Calculated properties

1. MgZn4SeTe4 in Imm2, orthorhombic, at the lattice parameters of CdZn4SeTe4: hybrid DFT (HSE06) theoretical band gap 2.22 eV
2. Y2SnN in R-3m, rhombohedral: hybrid DFT (HSE06) theoretical band gap 0.00 eV
3. Ta3Co2Cu in P-3m1, trigonal: MS1 theoretical band gap 0.00 eV
4. wurtzite ZnTe in P63mc, hexagonal, (10-10) plane strained biaxially by +2.4%: hybrid DFT (HSE06) theoretical band gap 1.95 eV; vs experiment: ZnTe (P63mc): band gap 2.3 eV (nanostructure, micro-photoluminescence of single nanowires at room temperature)
5. Cs2Rb2KNa3S4 in Fmm2, orthorhombic: hybrid DFT (HSE06) theoretical band gap 3.31 eV
6. Sr2IrNi in R3m: HSEsol theoretical band gap 0.00 eV
7. SnSiGe2 in P-4m2, tetragonal, (001) plane strained biaxially by -1.5%: DFT (PBEsol) theoretical band gap 0.00 eV
8. Mo2Ru2CoIrSi6 in Fmm2, orthorhombic, applied [010]–[001] shear of +2.4%: hybrid DFT (HSE06) theoretical band gap 0.00 eV